Computed values

PBE+D3(BJ) predicts that VSn3S4Se4 (space group P-3m1) (-2% uniaxial strain along [1-100]) has a near-Fermi-level density of states (DOS, window half-width ≈ 0.4 eV) of 0.247 states/eV per atom, a spin polarization near the Fermi level of 63.95 %, a largest local spin magnetic moment μ_spin of 1.246 μ_B, an E_strain of 2.711 meV per atom and a uniaxial normal stress (compression negative) of -1.987 GPa. GGA-PBEsol predicts that alpha-LiH₂N (space group I4̄) has a volume of 7.7 A^3/atom. In the lab, LiH2N (I-4) shows a volume of 8.13 Å³/atom (diffraction). PET-OMat-S (machine-learned potential) gives the yttrium scandium indium nitride Y₂ScInN₄ (space group P2/m) ((001) in-plane biaxial strain of -1.6%) an E_strain of 8.169 meV per atom and an average in-plane normal stress (+ tensile, − compressive) of -6.155 GPa. GW (G0W0@PBE) gives HfSSe (space group C2/m) a calculated bandgap of 1.08 eV. LDA gives Sn₂SeTe₃ (space group P6̄m2) a near-Fermi-level density of states (DOS, window half-width ≈ 0.4 eV) of 0.542 states/eV per atom. PET-OMat-S (machine-learned potential) gives the Cr-Mn-Bi compound CrMnBi₂ (space group P3̄m1) a C44 of 45.70 GPa, a Voigt-Reuss-Hill Poisson ratio ν_VRH of 0.288, a longitudinal wave speed cL in a polycrystal of 3.152 km s⁻¹, an aggregate shear-wave velocity VS of 1.720 km s⁻¹ and a θD from the mean sound velocity of 199.9 K. GGA-PBEsol predicts that B20 CoSi has a Hill-averaged shear modulus GH of 126.6 GPa, a Hill-averaged Young's modulus of 323.4 GPa, a C11 of 405.6 GPa, a C12 of 160.4 GPa, a C44 of 129.3 GPa and a Voigt-Reuss-Hill Poisson ratio ν_VRH of 0.277. Measurements on it find a C11 of 345.3 GPa (single crystal, 300 K), a C12 of 131.3 GPa (single crystal, 300 K) and a C44 of 118.5 GPa (single crystal, 6.5 K, sound velocities). PET-OMat-S (machine-learned potential) gives Ga₂NP (space group P3m1) (ordered P3m1 structure with 38% unlike-atom pairs) an enthalpy of formation of -0.22 eV atom⁻¹. PBE+U predicts that V₇FeO₁₂F₄ (space group Amm2) has an a-axis length of 12.13 Å, a unit cell dimension b of 6.380 Å and a c lattice constant of 6.874 Å. GGA-PBE gives the tin zinc arsenide Sn₃Zn₃As₄ (space group P4̄2m) (remark: doubtful: it relaxed to a cell whose proportions differ from the given one's by over 8%) an enthalpy of formation of 0.13 eV atom⁻¹. r²SCAN gives Sr2MgIrO6 (space group Fm-3m) (remark: not the ground state) a largest local spin magnetic moment μ_spin of 1.163 μ_B. GGA-PBEsol predicts that Nowotny–Juza LiZnN ((110) in-plane biaxial strain of +1.6%) has a lowest ω_opt(Γ) (< 0 if imaginary) of 307.8 cm^-1.